Simulation summary

## orthoferrite SmFeO3 [Pnma]
PBE+U results
volume: 12 Å³/atom
observed: volume 11.63 Å³/atom (diffraction)

## cubic calcium titanium oxide
GGA-PBE results
volume: 12 Å³/atom
observed: CaTiO3 (Pnma): volume 11.18 Å³/atom (diffraction)